Simulation summary

According to r2SCAN, orthorhombic ScPb2NbO6 (space group Pmm2, No. 25) (+1.6% uniaxial deformation along [010]) has a strain-induced change in total energy of 1.774 meV atom⁻¹ and an applied uniaxial stress (σ > 0 for tension) of 2.701 GPa.
At the PBE level, orthorhombic Hf2VWSi4 (space group Pmmm, No. 47) shows a V/N of 15.6 Å³ per atom.
According to PBE, a two-dimensional crystal of SnO (remark: without LO-TO splitting) has a highest Γ-point phonon frequency of 505 1/cm.
According to PBEsol, tetragonal Mn3Co (space group P4/mmm, No. 123) (remark: doubtful) has an E_f of 0.07 eV/atom.
According to AM05, cubic Na2Mg3Te4 (space group P-43m, No. 215) has a V/N of 34.0 Å³ per atom.
According to LDA, Ir3O4 (space group Fd-3m) has a magnetic moment of 0.00 Bohr magnetons per atom.
According to PBE, Bi3Pb (space group Cm) has a density of states within about 0.2 eV of the Fermi energy of 0.656 states/eV per atom.
According to r2SCAN, rhombohedral La2WS6 (space group R-3, No. 148) (1.5 GPa) (remark: doubtful) has a density of states within about 0.2 eV of the Fermi energy of 0.111 states/eV per atom.
According to HSE03, trigonal SnSi5C6 (space group P3m1, No. 156) has a calculated band gap Eg of 1.32 eV.
At the PBEsol level, Be4TeSe3 (space group P-43m) shows a lowest optical phonon frequency at Γ (imaginary shown as negative) of 116.0 1/cm, a relative permittivity εr (electronic contribution, averaged over directions) of 6.535, a n∞ (orientational average) of 2.556 and a double refraction (ne − no) of 0.000.
At the rVV10 level, monoclinic NiPS4 (space group C2/m, No. 12) shows a mean Ni-site bond distance (CN = 6) of 2.391 Å.
At the r2SCAN level, monoclinic Ta3W2C5 (space group C2/m, No. 12) shows an E_f of -0.34 eV/atom.
According to PBE, Ti3TaCo12 (space group R-3m) (remark: doubtful: it includes the strain energy of another functional's geometry) has an E_f of -0.16 eV/atom.
At the PET-MAD-S 1.6+D3(BJ) (machine-learned potential) level, orthorhombic In2GaAlSb4 (space group Pmm2, No. 25) (remark: without LO-TO splitting) shows a highest Γ-point phonon frequency of 307 1/cm.
At the rSCAN level, Hf (space group Fm-3m) shows a V/N of 22.3 Å³ per atom. When Hf (P63/mmc) is measured, the volume is 22.35 Å³/atom (diffraction).
According to PBE, rutile NbO2 has a density of states within about 0.2 eV of the Fermi energy of 0.495 states/eV per atom.
At the r2SCAN level, cubic GaP (space group Pa-3, No. 205) (remark: doubtful: it includes the strain energy of another functional's geometry) shows an E_f of -0.33 eV/atom. When GaP (sphalerite, F-43m) is measured, the formation enthalpy is -24.8 kcal/mol (298 K, from cell with red phosphorus, emf).
At the PBE level, hexagonal AuH (space group P63mc, No. 186) shows a density of states within about 0.2 eV of the Fermi energy of 0.098 states/eV per atom.
At the PBEsol level, zinc-blende AlAs (-1.5% uniaxial deformation along [111]) (remark: without LO-TO splitting) shows a highest Γ-point phonon frequency of 359 1/cm. In experiments on unstrained AlAs (zinc blende, F-43m), the highest zone-centre phonon is 363 cm⁻¹ (Raman).
At the LDA level, monoclinic ZrTi2N3 (space group C2/m, No. 12) (Immm-type ordering) shows a V/N of 10.0 Å³ per atom.
According to GW (G₀W₀@PBEsol), orthorhombic Mg3HgO4 (space group Cmmm, No. 65) has a calculated minimum direct band gap of 2.235 eV.
According to PBEsol+D3, monoclinic NaLiAs2Se4 (space group Cm, No. 8) has a calculated minimum direct band gap of 0.588 eV.
At the PBEsol level, orthorhombic BaPbHf2O6 (space group Amm2, No. 38) shows a CBM effective mass of 0.96 m₀.
According to MACE-MPA-0 (machine-learned potential), orthorhombic Mn3Co3In2N2 (space group Pmmm, No. 47) has a lowest optical phonon frequency at Γ (imaginary shown as negative) of 88.53 1/cm.